Computed values

Crystal & Space group & Case & experiment & Theory & Remark & Result \\
\hline
dwornikite (H$_{2}$NiSO$_{5}$) & - & +1% uniaxial strain along [001] & unstrained H2NiSO5 (C2/c): volume = 9.50 Å³/atom (193 K, diffraction) & SevenNet-0 (machine-learned potential) & - & volume 10 Å³/atom \\
MgCuZn2O4 & Cm & - & - & MACE-MPA-0 (machine-learned potential) & - & bulk modulus 121 GPa \\
ordered W$_{0.5}$Mo$_{0.5}$O$_{2}$ & P$\bar{4}$2$_{1}$m & - & - & DFT-PBE & - & formation energy -1.9 eV/atom \\
C5Si & P3m1 & -1.5% biaxial strain in the (0001) plane & - & PBE0 & - & calculated smallest direct gap 4.893 eV \\
La$_{4}$P$_{2}$O$_{3}$ & P$\bar{6}$m2 & - & - & HSEsol & doubtful: the step to a band edge, which was taken from another method's bands, may not hold here & calculated band gap 0.0 eV \\
Hf$_{4}$NiBi$_{2}$ & I4/mcm & - & - & DFT-PBE & - & lattice constant a 11.16 Å; lattice constant c 5.081 Å \\
FePtPdNi & Pmmm & +1.5% biaxial strain in the (010) plane, other dimensions held & - & DFT-PBEsol & doubtful & energy relative to the unstrained cell 8.311 meV/atom \\
Fe$_{2}$CoNi & P4/mmm & - & - & DFT-PBEsol & - & lattice constant a 3.564 Å; lattice constant c 3.397 Å; density 8.823 g/cm³; mean distance to the nearest neighbour 2.462 Å \\
TiTaVSi$_{6}$ & P2 & +1% uniaxial strain along [010] & - & vdW-DF-cx & - & density of states within about 0.2 eV of the Fermi level 0.301 states/eV per atom \\
SiS2 & P21/c & - & SiS2 (bulk chain structure of edge-sharing tetrahedra, Ibam): highest zone-centre phonon = 630 cm⁻¹ (Raman) & PBE+D3(BJ) & without LO-TO splitting & highest zone-center phonon frequency 591 cm-1 \\
MnNiZn$_{2}$Te$_{4}$ & Pmm2 & +2% biaxial strain in the (001) plane, other dimensions held & - & DFT-PBEsol & doubtful: the k-mesh, or the interpolation on it, may be too coarse & net magnetic moment 0.4 μB/atom \\
Sb$_{2}$SSeI$_{2}$ & P2$_{1}$/m & - & - & PBE+D3(BJ) & - & shortest distance from S to its first shell of neighbours 2.512 Å; longest distance from S to its first shell of neighbours 2.686 Å \\
cubic AlP & - & - & - & r2SCAN+D3(BJ) & - & volume 20 Å³/atom \\
CuZr & Pm$\bar{3}$m & +1.5% biaxial strain in the (111) plane & - & DFT-PBE & - & mean Fermi velocity 3.004 10⁵ m/s; spin polarisation near the Fermi level -9.93 %; largest spin moment on one atom 0.198 μB; energy relative to the unstrained cell 4.045 meV/atom; mean in-plane stress, positive in tension 2.668 GPa \\
MnVAsBi & P3m1 & - & - & SevenNet-l3i5 (machine-learned potential) & - & formation energy 0.0 eV/atom \\
Ni & Im-3m & - & Ni (Fm-3m): ordered moment = 0.6 μB (for Ni, reduced to saturation at 0 K) & DFT (LDA) & - & density of states within about 0.2 eV of the Fermi level 1.842 states/eV per atom; mean Fermi velocity 2.642 10⁵ m/s; spin polarisation near the Fermi level -34.09 %; largest spin moment on one atom 0.380 μB; energy relative to the fcc structure 107.5 meV/atom \\
Ni$_{2}$In$_{3}$ & P$\bar{3}$m1 & at 8 GPa & - & DFT-PBEsol & - & change in volume -6.003 % \\
TiNbCN & P4/mmm & - & - & DFT-r2SCAN & - & volume 10 Å³/atom \\
Au2 Nd1 Si2 & I4/mmm & - & volume = 18.63 Å³/atom (diffraction) & rSCAN & not the ground state & volume 19 Å³/atom \\
Tl6VNbO8 & Amm2 & -1.6% biaxial strain in the (001) plane & - & DFT-PBE & - & volume 22 Å³/atom \\
ordered GeS$_{0.5}$Se$_{0.5}$ & - & isolated sheet & - & DFT-PBEsol & - & lattice constant a 3.842 Å; mean distance to the nearest neighbour 2.439 Å; height between the outermost atoms 2.486 Å; shortest distance from S to its first shell of neighbours 2.366 Å; longest distance from S to its first shell of neighbours 2.530 Å \\
TaRuCo2 & P4/mmm & +3.6% shear strain between [110] and [001] & - & DFT-PBE & - & density of states within about 0.2 eV of the Fermi level 1.072 states/eV per atom; mean Fermi velocity 3.127 10⁵ m/s; energy relative to the unstrained cell 8.939 meV/atom; shear stress 6.159 GPa \\
MgCd$_{2}$Se$_{3}$ & P6$_{3}$mc & - & - & DFT-PBEsol & doubtful: it includes the strain energy of another functional's geometry & formation energy -0.8 eV/atom \\
Sn2SrCaHf4O12 & I4/mmm & - & - & DFT (LDA) & - & hole mass (harmonic mean over directions) 1.109 m_e \\